Q: What does DFT (LDA) give for Al4Mg3 (C2/m, No. 12) (remark: without LO-TO splitting)?
A: The maximum zone-center phonon frequency (no LO-TO splitting) is 295 cm⁻¹.

Q: What does PET-OMat-S (machine-learned potential) give for InBiS2Te (Imm2, No. 44) (remark: without LO-TO splitting)?
A: The maximum zone-center phonon frequency (no LO-TO splitting) is 299 cm⁻¹.

Task: estimate the DFT-PBE result for TaLi2SbO6 (P4/m, No. 83) (remark: without LO-TO splitting).
Answer: maximum zone-center phonon frequency (no LO-TO splitting) 838 cm⁻¹

Q: What does DFT-PBE give for Ba2SnPbO6 (Fm-3m) (+2% biaxial strain in the (001) plane) (remark: without LO-TO splitting)?
A: The maximum zone-center phonon frequency (no LO-TO splitting) is 634 cm⁻¹.

Task: estimate the vdW-DF-C09 result for CsCl-type LiAg (Pm-3m) (+1% uniaxial strain along [110]) (remark: without LO-TO splitting).
Answer: maximum zone-center phonon frequency (no LO-TO splitting) 373 cm⁻¹

Q: What does GFN1-xTB (tight binding) give for In2Ga3AlP6 (Cm) (remark: without LO-TO splitting)?
A: The maximum zone-center phonon frequency (no LO-TO splitting) is 402 cm⁻¹.

Task: estimate the rev-vdW-DF2 result for PdPtSi (F-43m, No. 216) (+1.5% strain applied along the [001] axis) (remark: without LO-TO splitting).
Answer: maximum zone-center phonon frequency (no LO-TO splitting) 328 cm⁻¹

Task: estimate the MACE-MPA-0 (machine-learned potential) result for AgW3 (R-3m, No. 166) (remark: without LO-TO splitting).
Answer: maximum zone-center phonon frequency (no LO-TO splitting) 155 cm⁻¹

As measured, Si0.5Ge0.5 (diamond-type random alloy, Fd-3m) has a highest zone-centre phonon of 490 cm⁻¹ (film, 300 K, Raman scattering).
Task: estimate the DFT-PBEsol result for wurtzite SiGe (P63mc) (remark: without LO-TO splitting).
Answer: maximum zone-center phonon frequency (no LO-TO splitting) 407 cm⁻¹

Q: What does DFT-PBE give for K2BaS2 (P-3m1, No. 164) (remark: without LO-TO splitting)?
A: The maximum zone-center phonon frequency (no LO-TO splitting) is 195 cm⁻¹.

Task: estimate the PET-OMat-S (machine-learned potential) result for GeSi2 (P3m1, No. 156) (-3% strain applied along the [0001] axis) (remark: without LO-TO splitting).
Answer: maximum zone-center phonon frequency (no LO-TO splitting) 492 cm⁻¹

Q: What does DFT-PBEsol give for MgNa2Se2 (Ibam, No. 72) (uniaxial [001] strain of +2.4%, laterally clamped) (remark: without LO-TO splitting)?
A: The maximum zone-center phonon frequency (no LO-TO splitting) is 344 cm⁻¹.

Q: What does DFT (LDA) give for tetragonal ZrOS (remark: without LO-TO splitting)?
A: The maximum zone-center phonon frequency (no LO-TO splitting) is 585 cm⁻¹.

Task: estimate the Stillinger-Weber (force field) result for Cd5Zn3Te8 (Cm) (remark: without LO-TO splitting).
Answer: maximum zone-center phonon frequency (no LO-TO splitting) 261 cm⁻¹

Task: estimate the SevenNet-l3i5 (machine-learned potential) result for MnTiPb2O6 (P4/mmm, No. 123) (remark: without LO-TO splitting).
Answer: maximum zone-center phonon frequency (no LO-TO splitting) 647 cm⁻¹

Task: estimate the DFT-PBEsol result for Ga2InN3 (C222, No. 21) (remark: without LO-TO splitting).
Answer: maximum zone-center phonon frequency (no LO-TO splitting) 646 cm⁻¹

Q: What does DFT-PBE give for ordered Hf0.5Ti0.5O2 (F-43m, No. 216) (remark: without LO-TO splitting)?
A: The maximum zone-center phonon frequency (no LO-TO splitting) is 972 cm⁻¹.

Q: What does MACE-MPA-0 (machine-learned potential) give for InGaAl2O6 (P-3m1) (remark: without LO-TO splitting)?
A: The maximum zone-center phonon frequency (no LO-TO splitting) is 704 cm⁻¹.

In experiments on InAs (P63mc), the highest zone-centre phonon is 217.2 cm⁻¹ (nanostructure, 78 K, Raman scattering).
Task: estimate the GFN1-xTB (tight binding) result for wurtzite InAs (P6_3mc, No. 186) (remark: without LO-TO splitting).
Answer: maximum zone-center phonon frequency (no LO-TO splitting) 232 cm⁻¹

Q: What does PET-OMat-S (machine-learned potential) give for B1 LaP (biaxial ε∥ = -1.2%, (001) plane) (remark: without LO-TO splitting)?
A: The maximum zone-center phonon frequency (no LO-TO splitting) is 160 cm⁻¹.

Measurements on InN (F-43m) find a highest zone-centre phonon of 457 cm⁻¹ (film, Raman scattering).
Q: What does DFT-r2SCAN give for wurtzite InN (P6_3mc, No. 186) (remark: without LO-TO splitting)?
A: The maximum zone-center phonon frequency (no LO-TO splitting) is 571 cm⁻¹.

Q: What does Stillinger-Weber (force field) give for ordered Hg0.5Zn0.5Te (P-4m2, No. 115) (-4.5% strain applied along the [001] axis) (remark: without LO-TO splitting)?
A: The maximum zone-center phonon frequency (no LO-TO splitting) is 263 cm⁻¹.

Q: What does PET-OMat-S (machine-learned potential) give for CdZnTe2 (R3m) (at 0.5 GPa) (remark: without LO-TO splitting)?
A: The maximum zone-center phonon frequency (no LO-TO splitting) is 167 cm⁻¹.

Q: What does DFT-r2SCAN give for RuB2 (Pmmn, No. 59) (-1% strain applied along the [001] axis) (remark: without LO-TO splitting)?
A: The maximum zone-center phonon frequency (no LO-TO splitting) is 819 cm⁻¹.

Q: What does EAM (force field) give for PdPtFe2 (Pmmm, No. 47) (remark: without LO-TO splitting)?
A: The maximum zone-center phonon frequency (no LO-TO splitting) is 244 cm⁻¹.

Q: What does PET-MAD-S 1.6 (machine-learned potential) give for Ag3SBr (R3, No. 146) (remark: without LO-TO splitting)?
A: The maximum zone-center phonon frequency (no LO-TO splitting) is 275 cm⁻¹.

Measurements on unstrained TiSrO3 (cubic perovskite, Pm-3m) find a highest zone-centre phonon of 546.1 cm⁻¹ (single crystal, 300 K, FTIR reflectivity).
Q: What does DFT-PBEsol give for TiSrO3 (R3m, No. 160) (in the unit cell of BaTiO3) (remark: without LO-TO splitting)?
A: The maximum zone-center phonon frequency (no LO-TO splitting) is 541 cm⁻¹.

Task: estimate the DFT-PBEsol result for TiSe (P6_3/mmc, No. 194) (biaxial ε∥ = +2.4%, (0001) plane) (remark: without LO-TO splitting).
Answer: maximum zone-center phonon frequency (no LO-TO splitting) 267 cm⁻¹

Q: What does DFT-PBE give for B2AsSb (P-4m2) (-1% biaxial strain in the (001) plane) (remark: without LO-TO splitting)?
A: The maximum zone-center phonon frequency (no LO-TO splitting) is 669 cm⁻¹.

Q: What does SevenNet-l3i5 (machine-learned potential) give for Os (P63/mmc) (+1% biaxial strain in the (11-20) plane) (remark: without LO-TO splitting)?
A: The maximum zone-center phonon frequency (no LO-TO splitting) is 185 cm⁻¹.

Task: estimate the MACE-MPA-0 (machine-learned potential) result for AlB2-type HfB2 (P6/mmm, No. 191) (-0.8% strain applied along the [0001] axis) (remark: without LO-TO splitting).
Answer: maximum zone-center phonon frequency (no LO-TO splitting) 717 cm⁻¹

Q: What does MACE-MPA-0 (machine-learned potential) give for Fe4Ru (Fmmm, No. 69) (remark: without LO-TO splitting)?
A: The maximum zone-center phonon frequency (no LO-TO splitting) is 267 cm⁻¹.